First-principles data

When La7Sc8ThO24 (space group P1) is calculated with r2SCAN (remark: the magnetic order is undecided), the magnetization M is 0.0 Bohr magnetons per atom.

We ran the study of doping limits (r2SCAN+rVV10, against HSE06's band edges) on ordered Mg0.25Cd0.25Zn0.5Se (space group I-4) and found that its p-type doping limit relative to the valence band maximum is -0.12 eV, its E_CBM − E_pin for n-type doping is -0.18 eV and its max(n-type doping limit below CBM, p-type doping limit above VBM) is -0.12 eV.

When Ti2Si3Se (space group Cmcm) is calculated with r2SCAN, the ΔEf is -0.7 eV/atom.

When V5S8 (space group P3m1) is calculated with r2SCAN, the largest atomic magnetic moment is 1.76 μB, the saturation magnetization is 0.00 T, the magnitude of the spin polarisation of the Fermi-level density of states is 0.00 % and the energy by which FM order is favored over the best competing order is -27 meV per magnetic atom. In experiments on V5S8 (C2/m), the ordered moment is 1.5 μB (for V, neutron diffraction).

When BaRuO4 (space group P21/c) is calculated with r2SCAN, the shear modulus μ is 18 GPa and the tensile modulus is 49 GPa.

We ran r2SCAN+rVV10 on Rh6RuTe8 (space group P-3m1) and found that its bulk modulus B0 is 123 GPa.

When Zr2Ta3Hg2C4 (space group P-3m1) is calculated with PBEsol, the density is 12.62 g cm⁻³, the decomposition energy ΔEd (compound minus competing phases) is 15 meV/atom and the DOS at EF is 0.27 per eV per atom.

When TlVO3 (space group P21/m) is calculated with r2SCAN+rVV10, the shear modulus μ is 22 GPa and the tensile modulus is 55 GPa.

We ran r2SCAN on Ca2HfO3 (space group P63/mmc) and found that its bulk modulus B0 is 155 GPa.

When PbSi2O6 (space group P-31m) is calculated with r2SCAN+rVV10, the bulk modulus B0 is 224 GPa.

We ran r2SCAN on a (10-17)-oriented Ti2CO surface (space group R-3m) and found that its surface energy σ is 1.8 J m-2.

When Hf7WO16 (space group P1) is calculated with HSE06, the calculated band gap Eg is 3.0 eV.